| crystal | symmetry | case | functional | cell volume per atom [A^3/atom] | experiment |
|---|---|---|---|---|---|
| MgPtZn | Pm | - | HISS | 15 | - |
| BaYNO | P4/mmm | - | TM | 18 | - |
| CuRuZr₄ | Cmmm | biaxially strained by +1% in the (100) plane | PET-OMAD-S (machine-learned potential) | 19 | - |
| AlAuCuZr | F4̄3m | - | MACE-MPA-0 (machine-learned potential) | 17 | - |
| HgPb₂S₅Sn₂ | Cm | biaxially strained by -0.75% in the (010) plane | HSE06 | 26 | - |
| CGe₆Sn | P3m1 | - | MACE-MPA-0 (machine-learned potential) | 22 | - |
| AlB2-type B₂Cr | P6/mmm | - | LDA | 7 | volume = 7.82 Å³/atom (diffraction) |
| AuIrS₂ | R3̄m | - | MS-B86bl | 19 | - |